DFT results

crystal  symmetry  case  theory  remark  result  measured
Zn2SeTe  P2  +2.4% biaxial strain in the (100) plane  PBEsol  -  volume 23.2 Å^3/atom  -
Zr2S3Se  -  2D slab  HSE06  -  calculated minimum direct band gap 1.729 eV  -
lead diselenite  P2_1/c  -1% axial strain in the [010] direction  PBEsol  -  volume 15.3 Å^3/atom  unstrained PbSe2O5 (P21/c): volume 15.58 Å³/atom (295 K, diffraction)
Sn3Si5  Cmm2  -  PBEsol  -  longest Si–X distance (X = first-shell neighbor) 2.588 Å  -
PbHfSiGeO8  Imm2  -  SevenNet-0 (machine-learned potential)  -  Voigt–Reuss–Hill shear modulus 92.66 GPa; polycrystalline Young's modulus (Hill) 239.1 GPa; Poisson's ratio (Hill) 0.290; longitudinal wave velocity of the polycrystalline aggregate 6.389 km s⁻¹; polycrystalline shear wave velocity 3.475 km s⁻¹; Debye temperature from elastic constants 517.7 K  -
PbZnZr4C2  P-6m2  -  PBE  -  calculated energy gap 0.00 eV  -
AgCl  Pm-3m  -  WC  -  volume 18.5 Å^3/atom  AgCl (Fm-3m): volume 21.33 Å³/atom (diffraction)
Al4Se3S  P3m1  -  GW (G0W0@PBEsol)  -  calculated energy gap 2.06 eV  -
ZnCd5SSe5  Cm  ε = +2.4% along [010], all other strain components zero  PBE  -  calculated energy gap 0.54 eV  -
Pb3Y  Pm-3m  -  PET-OMat-S (machine-learned potential)  -  E_form -0.30 eV per atom  formation enthalpy -112.1 kJ/mol (direct isoperibol calorimetry)
molybdenum ditelluride  -  2D slab  PW91  -  electron affinity 3.89 eV  -
molybdenum mononitride  P-6m2  at the lattice parameters of NbN  AM05  -  density of states within about 0.2 eV of the Fermi energy 0.590 states/eV per atom; Fermi-surface average of vF 5.779 10⁵ m/s  -
HgTi2C2  P4mm  +0.75% axial strain in the [110] direction  PBE  -  mean transverse normal strain -0.160 %  -
AlPbZn  P4mm  -  PBEsol  -  E_form 0.23 eV per atom  -
Al2PbS4  Cccm  -  PBE  -  calculated energy gap 2.68 eV  -
In2YN3  P-3m1  -  PBE  -  volume 13.6 Å^3/atom  -
GaInAsBi  R3m  -  LDA  -  volume 29.5 Å^3/atom  -
BiFeV  F-43m  -  r2SCAN  -  reciprocal of the direction-averaged inverse hole effective mass 1.064 m_0  -
Ge5SiN8  F-43m  -  PBE  without LO-TO splitting  highest-frequency Γ mode without LO–TO splitting 826 cm^-1  -
AgSrOF  P4/nmm  pressurized to 2 GPa  PBE  without LO-TO splitting  highest-frequency Γ mode without LO–TO splitting 369 cm^-1  -
lanthanum tantalate  P-4m2  -  PBEsol  -  E_form -2.98 eV per atom  -
MoWSe4  P-6m2  -  PBE+D3(BJ)  -  E_form -0.62 eV per atom  -
corundum-type In2O3  R-3c  +1.2% biaxial strain in the (0001) plane  PBE  -  lowest optical phonon frequency at Γ (imaginary shown as negative) 115.8 cm^-1  -
matlockite-type BaFCl  P4/nmm  at 3 GPa  r2SCAN  -  lattice constant a 4.318 Å; crystallographic density Dx 4.810 g/cc; mean NN distance 2.787 Å; shortest Cl nearest-neighbour distance 3.136 Å; longest Cl–X distance (X = first-shell neighbor) 3.299 Å; volume strain εV -5.381 %  BaFCl (tetragonal, P4/nmm) at ambient pressure: density 4.51 g/cm³ (291 K); BaFCl (E01 type, P4/nmm) at ambient pressure: a = 4.38, c = 7.23 Å (X-ray diffraction)